1. Fe3Pt2Ni3 (P4mm): MACE-MPA-0 (machine-learned potential) shear modulus (Hill average) 83.85 GPa, Young's modulus (Hill average) 220.3 GPa, elastic constant C11 254.9 GPa, elastic constant C12 167.7 GPa, elastic constant C13 159.5 GPa, elastic constant C33 292.1 GPa
2. K2AgI3 (P-3m1): GGA-PBEsol calculated band gap 2.40 eV
3. In3AlP2As2 (Cm): r²SCAN (remark: doubtful: it includes the strain energy of another functional's geometry) formation energy -0.45 eV per atom
4. beta-Y2Si2O7 (C2/m): HSE06@PBE calculated band gap 6.57 eV
5. rock-salt SrO: GGA-PBE (remark: without LO-TO splitting) highest zone-center phonon 192 cm⁻¹; vs observed: highest zone-centre phonon 224 cm⁻¹
6. berlinite (AlPO4), -1.5% uniaxial strain along [11-20]: CHGNet 0.3.0 (machine-learned potential) volume 13.8 Å³ per atom; vs observed: unstrained AlPO4 (P3121): volume 12.86 Å³/atom (diffraction)
7. BaCu (Pm-3m): LDA (remark: doubtful: it includes the strain energy of another functional's geometry) energy relative to the P63/mmc structure 163.8 meV/atom
8. hcp Au: GGA-PBE longitudinal speed of sound in a polycrystal 3.071 km/s, transverse speed of sound in a polycrystal 1.157 km/s, elastic Debye temperature 148.6 K; vs observed: Au (Fm-3m): longitudinal speed of sound 3.24 km/s (polycrystal, 295 K), Debye temperature 175 K (Bloch-Grüneisen fit to resistivity); Au (phase not stated): transverse speed of sound 1.2 km/s (293 K, isotropic solid)
9. NbWIr6 (P-6m2), +1% uniaxial strain along [0001]: GGA-PBEsol mean transverse strain -0.229 %
10. La2ScAlO6 (P-6m2): SevenNet-0 (machine-learned potential) (remark: without LO-TO splitting) highest zone-center phonon 845 cm⁻¹
11. In2GaAlAs4 (Pmm2), -2.4% biaxial strain in the (100) plane: GGA-PBEsol volume 24.6 Å³ per atom
12. MgZn2S3 (P3m1): GGA-PBE volume 21.5 Å³ per atom
13. LiZnP (F-43m), +2% biaxial strain in the (001) plane: GGA-PBEsol (remark: doubtful: the result may have an error that comes from the set-up or the analysis) electron effective mass 0.33 electron masses
14. CdCoF4 (Cmmm), spins alternating (010) planes: GGA-PBEsol largest spin moment on one atom 2.533 μB, energy relative to the ferromagnetic start -3.89 meV per Co atom
15. FeGa3 (P4_2/mnm), +2% biaxial strain in the (001) plane: RPBE calculated smallest direct gap 0.741 eV
16. HfSeO, isolated sheet, +0.5% biaxial strain in its plane: GGA-PBE (remark: doubtful) ionization energy 3.75 eV
17. Hf2TiS6 (P-3m1): LDA calculated band gap 0.16 eV
18. Sr2RuSnO6 (P4/mbm): GGA-PBEsol formation energy -2.09 eV per atom
19. Mg5ZnO6 (Cmmm), at 2.5 GPa: r²SCAN hole mass (harmonic mean over directions) 0.834 m_e
20. RuFe (Cmmm), at 8 GPa: GGA-PBE density of states within about 0.2 eV of the Fermi level 1.296 states/eV per atom, mean Fermi velocity 3.782 10⁵ m/s, spin polarisation near the Fermi level -0.75 %, largest spin moment on one atom 2.539 μB
21. Al2Ga2SiO8 (C2/m): GGA-PBE electron effective mass 0.37 electron masses
22. cubic SrSnO3 (Pm-3m): GW (G₀W₀@PBE) calculated band gap 3.04 eV; vs observed: SrSnO3 (Pnma): optical gap 4.1 eV (roughly, an indirect gap, at an unstated temperature)
23. Hg4SSeTe2 (P3m1): Stillinger-Weber (force field) volume 29.9 Å³ per atom
24. CaHgF3 (R3c): r²SCAN formation energy -2.79 eV per atom
25. InAlPAs (Pmm2), at 1 GPa: GGA-PBE lowest optical phonon at the zone centre (negative if imaginary) 78.18 cm⁻¹
26. Nb2WMo2 (R-3m), -3% biaxial strain in the (0001) plane: r²SCAN volume 16.2 Å³ per atom
27. NbW3S7Se (P3m1), +1% uniaxial strain along [1-100]: PBE+D3(BJ) density of states within about 0.4 eV of the Fermi level 0.191 states/eV per atom, energy relative to the unstrained cell 1.076 meV/atom, uniaxial stress, positive in tension 2.068 GPa
28. CuGaW2O8 (P2), -0.75% biaxial strain in the (100) plane: GGA-PBEsol longest distance from Cu to its first shell of neighbours 2.175 Å, strain normal to the (100) plane 0.786 %
29. AlSb, +3% biaxial strain in the (110) plane: mBJ hole mass (harmonic mean over directions) 0.203 m_e; vs observed: unstrained AlSb (F-43m): hole mass 0.4 m_e
30. Mg2AuAg (Fm-3m), -3% biaxial strain in the (111) plane: revPBE density of states within about 0.2 eV of the Fermi level 0.271 states/eV per atom, mean Fermi velocity 12.76 10⁵ m/s, mean in-plane stress, positive in tension -5.334 GPa
31. Pb6C5Ge (P3m1): r²SCAN+rVV10 volume 20.5 Å³ per atom
32. ZrTe2, isolated sheet: GGA-PBE density of states within about 0.2 eV of the Fermi level 0.299 states/eV per atom, mean in-plane Young's modulus of the sheet 39.92 N/m